Simulation summary

compound	symmetry	system	measured	theory	remark	result
(001)-oriented MnSb2 surface	Pa-3, #205	film thickness 12.9 Å	-	PBEsol	-	net magnetization 0.76 μB per atom
La2BiTe	I41/amd	(101) surface, 11.6 Å film	-	WC	-	density of states within about 0.2 eV of the Fermi energy 0.416 states/eV per atom
CaRhCoP2	I-4m2, #119	neutral cobalt on the rhodium site (Co_{Rh}), simulation box of 25 atoms	-	PBEsol	-	density of states within about 0.4 eV of the Fermi energy 0.611 states/eV per atom; near-E_F spin polarization 7.91 %; total magnetization of the cell 3.778 μ_B; largest on-site spin moment 0.629 μ_B
(010)-oriented Sr3Cd2P4 surface	C2/m, #12	film thickness 6.4 Å	-	r2SCAN	doubtful: the cells may differ in a second way, such as a distortion that only some of them made, so their differences needn't come from the stated change	surface energy γ 0.89 J/m²
HgSn3SbP	P21/m	(010) surface, 6.0 Å film	-	r2SCAN	doubtful: it includes the strain energy of another functional's geometry	surface energy γ 0.33 J/m²
GdFe2	Fd-3m	Mn substituting for Fe, 1 in 16	-	PBEsol	-	density of states within about 0.4 eV of the Fermi energy 1.178 states/eV per atom; near-E_F spin polarization -25.33 %; total magnetization of the cell 79.47 μ_B; largest on-site spin moment 6.754 μ_B
ZrAuCuNi3	R3m	-	-	r2SCAN	-	formation energy per atom -0.40 eV atom⁻¹
In4Ga3As7	Cm	-	-	HSE06	-	calculated largest E_g near the Fermi energy 0.564 eV; calculated energy separation between the highest filled and lowest empty states 0.564 eV
(10-10)-oriented Nb2Ni3Si Laves phase surface	-	film thickness 4.2 Å	-	vdW-DF3-opt2	-	density of states within about 0.2 eV of the Fermi energy 1.372 states/eV per atom
Cd3HgSeTe3	Cm, #8	-	-	r²SCAN+rVV10	-	m_h* (harmonic average over directions) 0.144 m_e
Li2ZnGeO4	Pmn21, #31	neutral germanium on the zinc site (Ge_{Zn}), simulation box of 32 atoms	-	HSE06	-	calculated largest E_g near the Fermi energy 3.043 eV; calculated energy separation between the highest filled and lowest empty states 3.043 eV
ZrTa3C4	I4/mmm, #139	neutral zirconium on the tantalum site (Zr_{Ta}) (site 2 of 2), simulation box of 40 atoms	-	OFR2	-	density of states within about 0.4 eV of the Fermi energy 0.290 states/eV per atom
TaSe2	P-6m2, #187	oxygen atom occupying a selenium lattice site (O_{Se}) (site 3 of 4), x_O = 3.12%	-	OFR2	doubtful: the cells may differ in a second way, such as a distortion that only some of them made, so their differences needn't come from the stated change	density of states within about 0.4 eV of the Fermi energy 0.625 states/eV per atom
(110)-oriented Pd4NiIn5 surface	P4/mmm, #123	film thickness 4.5 Å	-	r²SCAN+rVV10	-	surface energy γ 1.17 J/m²
SrMnGe	P4/nmm, #129	-	-	HSE06	-	calculated energy band gap 0.00 eV
CaIrO3-type MgGeO3	-	titanium atom occupying a magnesium lattice site (Ti_{Mg}), 1-in-6 replacement	undoped MgGeO3 (Pbca): optical gap = 5.68 eV (polycrystal, 295 K, diffuse reflectance)	PBEsol	doubtful: the moment doesn't fit the electron count, so bands are partly filled on this k-mesh	calculated largest E_g near the Fermi energy 2.539 eV; calculated energy separation between the highest filled and lowest empty states 0.000 eV
La5In3O	Fmmm, #69	germanium atom occupying an indium lattice site (Ge_{In}) (9-fold site), 1-in-12 replacement	-	r²SCAN+rVV10	doubtful: the average over energy may be far from the value at the Fermi level itself, and can even change the other way	density of states within about 0.4 eV of the Fermi energy 0.840 states/eV per atom
Tl2Pb2Se3	C2/m	(110) surface, 12.4 Å film	-	HSE06	-	surface energy γ 0.21 J/m²
Hg2ZnS3	Cmc21	(010) surface, 7.0 Å film	-	rMS-RPBEl	-	IP 5.56 eV
(001)-oriented Ta4WC5 surface	I4/mmm, #139	film thickness 11.0 Å	-	MS0	doubtful	WF 3.38 eV
CsRb2MgBr5	Immm, #71	barium atom occupying a rubidium lattice site (Ba_{Rb}), 1-in-8 replacement	-	HLE17	-	calculated largest E_g near the Fermi energy 4.850 eV; calculated energy separation between the highest filled and lowest empty states 0.000 eV
Mg3AlB8	P6/mmm, #191	-	-	r2SCAN	-	density of states within about 0.4 eV of the Fermi energy 0.174 states/eV per atom
AlVO4	C2/m	Ge substituting for V, 1 in 6	-	WC	-	total magnetization of the cell 1 μ_B; largest on-site spin moment 0.634 μ_B
HfTa2Al2	P4/mbm, #127	-	-	MACE-MPA-0 (machine-learned potential)	-	lowest zone-center optical phonon frequency (negative if imaginary) 59.08 cm^-1
N5S5Cl	C2/c, #15	arsenic atom occupying a nitrogen lattice site (As_{N}) (site 1 of 3), 1-in-20 replacement	-	rVV10	-	ΔE_sub -0.21 eV
Pt7Cu2	P-31m	Ag substituting for Cu, 1 in 6	-	PBEsol	-	density of states within about 0.4 eV of the Fermi energy 1.100 states/eV per atom
(100)-oriented Cd3Zn2Te5 surface	I-4m2, #119	film thickness 6.7 Å	Zn0.40Cd0.60Te (alloy, F-43m): band gap = 1.84 eV (film, 4.5 K, exciton photoluminescence plus binding energy)	PBEsol	-	calculated energy band gap 1.43 eV
Ru5Ni	R32	Cu substituting for Ni, 1 in 4	-	r2SCAN	-	ΔE_sub 0.46 eV
(100)-oriented SrRhCoSi2 surface	I-4m2, #119	film thickness 6.0 Å	-	HSE06	doubtful	density of states within about 0.2 eV of the Fermi energy 0.422 states/eV per atom
CoGa4Al	I4/mcm, #140	-	-	r²SCAN-L	-	density of states within about 0.4 eV of the Fermi energy 0.392 states/eV per atom
Mg2Ga	P-62m, #189	tin atom occupying a magnesium lattice site (Sn_{Mg}) (13-fold site), 1-in-18 replacement	-	r2SCAN	-	ΔE_sub 0.62 eV
Ni3CuAl2	Cmmm, #65	neutral aluminum monovacancy (V_{Al}), simulation box of 36 atoms	-	HSE06	-	density of states within about 0.4 eV of the Fermi energy 0.302 states/eV per atom